Simulation summary

According to rVV10, NbMoAs4 in P2/m (1 + 1 superlattice) has a DOS within ~0.4 eV of EF of 0.373 states/eV per atom.
According to WC, Ta3Zn in Pm-3n, No. 223 has a DOS within ~0.4 eV of EF of 1.233 states/eV per atom.
According to AM05, La2MgPb in Fm-3m, No. 225 (remark: doubtful: the average over energy may be far from the value at the Fermi level itself, and can even change the other way) has a DOS within ~0.4 eV of EF of 0.887 states/eV per atom.
At the DFT-PBEsol level, Hf2Zr4Pt3Rh3 in Pmmn, No. 59 (superlattice with 2/2 periodicity) shows a DOS within ~0.4 eV of EF of 0.550 states/eV per atom.
According to DFT-HSE06, theta-TaN in P-6m2 has a DOS within ~0.4 eV of EF of 0.025 states/eV per atom.
According to optPBE-vdW, Os4Al in I4/m, No. 87 has a DOS within ~0.4 eV of EF of 1.001 states/eV per atom.
According to mBEEF, ordered PtIn1.5Ga0.5 in Pn-3m, No. 224 (remark: doubtful) has a DOS within ~0.4 eV of EF of 0.341 states/eV per atom.
At the SOGGA level, TiZnGa in P63/mmc, No. 194 shows a DOS within ~0.4 eV of EF of 0.459 states/eV per atom.
At the DFT-r2SCAN level, Cs2MoI3Br3 in P-3m1, No. 164 (superlattice with 2/2 periodicity) shows a DOS within ~0.4 eV of EF of 0.483 states/eV per atom, a degree of spin polarisation around EF of 76.34 % and a maximum spin magnetic moment on a single atom of 1.895 μB.
According to vdW-DF-C09, NiPdAl in P4/mbm (1 + 1 superlattice) has a DOS within ~0.4 eV of EF of 0.551 states/eV per atom.
According to DFT (LDA), Heusler NbCo2Al has a DOS within ~0.4 eV of EF of 0.778 states/eV per atom, a degree of spin polarisation around EF of -0.73 % and a maximum spin magnetic moment on a single atom of 0.800 μB. Experiment gives it an ordered moment of 0.67 μB (for Co).
According to DFT-PBEsol, WNi2 in Cmcm has a DOS within ~0.4 eV of EF of 0.689 states/eV per atom.
At the DFT-r2SCAN level, CrRu2Ga2 in I4/mmm, No. 139 shows a DOS within ~0.4 eV of EF of 0.493 states/eV per atom, a degree of spin polarisation around EF of 75.30 % and a maximum spin magnetic moment on a single atom of 2.561 μB.
According to DFT-r2SCAN, Nb2Mo2C3 in R-3m, No. 166 (superlattice with 2/2 periodicity) has a DOS within ~0.4 eV of EF of 0.440 states/eV per atom.
According to DFT-PBEsol, Ti3S in Cmcm, No. 63 has a DOS within ~0.4 eV of EF of 0.826 states/eV per atom.
At the HISS level, Sc6Ru4FeCo in P4/mmm, No. 123 (superlattice with 2/2 periodicity) shows a DOS within ~0.4 eV of EF of 0.333 states/eV per atom, a degree of spin polarisation around EF of -6.64 % and a maximum spin magnetic moment on a single atom of 3.017 μB.
According to DFT-r2SCAN, MnMoIr6 in P-3m1, No. 164 (superlattice with 2/2 periodicity) has a DOS within ~0.4 eV of EF of 0.749 states/eV per atom, a degree of spin polarisation around EF of 40.85 % and a maximum spin magnetic moment on a single atom of 3.563 μB.
At the HISS level, NiSiGe in P4/nmm (1 + 1 superlattice) shows a DOS within ~0.4 eV of EF of 0.229 states/eV per atom.
According to DFT-HSE06, ordered Sr0.5Ca0.5MgCu2 in P4/mmm, No. 123 (superlattice with 1/1 periodicity) has a DOS within ~0.4 eV of EF of 0.342 states/eV per atom.
At the DFT (LDA) level, Au5Sn in R32 shows a DOS within ~0.4 eV of EF of 0.292 states/eV per atom.
According to DFT-r2SCAN, YGe2 in C2/m, No. 12 has a DOS within ~0.4 eV of EF of 0.418 states/eV per atom.
At the MS2 level, ordered V2Al0.5In0.5C in P-6m2, No. 187 (superlattice with 1/1 periodicity) shows a DOS within ~0.4 eV of EF of 0.605 states/eV per atom.
According to DFT-PBEsol, Ni8N in Fm-3m, No. 225 has a DOS within ~0.4 eV of EF of 1.503 states/eV per atom, a degree of spin polarisation around EF of -32.29 % and a maximum spin magnetic moment on a single atom of 0.622 μB.
According to HISS, FeReAu2Ga4 in P2/m, No. 10 (superlattice with 2/2 periodicity) has a DOS within ~0.4 eV of EF of 0.249 states/eV per atom, a degree of spin polarisation around EF of 4.27 % and a maximum spin magnetic moment on a single atom of 2.558 μB.